Computed values

- Ag2CuPSe4 [I-4]: hybrid DFT (HSE06) calculated band gap 1.3 eV
- AcN [P63mc]: hybrid DFT (HSE06) calculated band gap 0.8 eV
- TiFe14Ga [Cmmm]: DFT (r2SCAN) calculated band gap 0.0 eV
- CaCrF6 [R-3]: r2SCAN+U calculated band gap 1.1 eV
- CuCd2InS4 [I-42m]: hybrid DFT (HSE06) calculated band gap 1.5 eV
- Pb4SnTeS4 [R3m]: HSE06+D3 calculated band gap 0.5 eV
- ZrGeTe4 [Cmc21]: hybrid DFT (HSE06) calculated band gap 0.8 eV; vs measured: optical gap = 0.5 eV (roughly, an indirect gap, at room temperature, from a Tauc plot, on bulk flakes)
- fluoborite (Mg3(BO3)F3): hybrid DFT (HSE06) calculated band gap 7.7 eV
- Sr2(NO3)(OH)3 [P-62m]: hybrid DFT (HSE06) calculated band gap 4.7 eV
- Ca2AuSi2 [Immm]: DFT (r2SCAN) calculated band gap 0.0 eV
- KLi2BO3 [Pnma]: hybrid DFT (HSE06) calculated band gap 6.0 eV
- YTiO3F [C2/m]: TASK calculated band gap 4.4 eV
- ScTi2N2 [C2/m]: DFT (r2SCAN) calculated band gap 0.0 eV
- Cs2TeS4 [C2/m]: hybrid DFT (HSE06) calculated band gap 2.2 eV
- bixbyite-type Fe2O3: hybrid DFT (HSE06) calculated band gap 3.1 eV; vs measured: band gap = 1.9 eV (β)
- Ba2CuSeO6 [I4/mmm]: hybrid DFT (HSE06) calculated band gap 2.1 eV
- ZnHfN2 [P3m1]: r2SCANh calculated band gap 3.3 eV
- KLiS [P4/nmm]: hybrid DFT (HSE06) calculated band gap 4.3 eV
- BaAl(BO3)F2 [P-62c]: hybrid DFT (HSE06) calculated band gap 8.3 eV; vs measured: optical gap = 7.52 eV (UV absorption edge)
- La3FeO6 [Cmc21]: DFT (r2SCAN) calculated band gap 2.6 eV
- C14S4F8 [P21/c]: r2SCAN+D4 calculated band gap 2.5 eV
- Sr2MnTeO6 [P21/c]: r2SCAN+U calculated band gap 1.8 eV
- SrCaPb [Pnma]: hybrid DFT (HSE06) calculated band gap 0.7 eV
- CdSiAsP [I212121]: hybrid DFT (HSE06) calculated band gap 1.9 eV
- ZnBeTe2 [I-42d]: hybrid DFT (HSE06) calculated band gap 2.8 eV
- orthorhombic SrZrO3 [Pnma]: hybrid DFT (HSE06) calculated band gap 5.3 eV
- Bi3AsTe6 [R3m]: hybrid DFT (HSE06) calculated band gap 0.8 eV
- AgZn2AlTe4 [I-42m]: r2SCAN+rVV10 calculated band gap 1.6 eV
- Ni(NH3)2C2O4 [C2/m]: hybrid DFT (HSE06) calculated band gap 4.1 eV
- FeTaO4 [I41md]: r2SCAN+U calculated band gap 2.5 eV
- Hg3BeSe4 [I-42m]: r2SCAN+rVV10 calculated band gap 0.3 eV
- beta-Mg3As2 [P-3m1]: hybrid DFT (HSE06) calculated band gap 1.5 eV; vs measured: Mg3As2 (cubic, Ia-3): band gap = 2.6 eV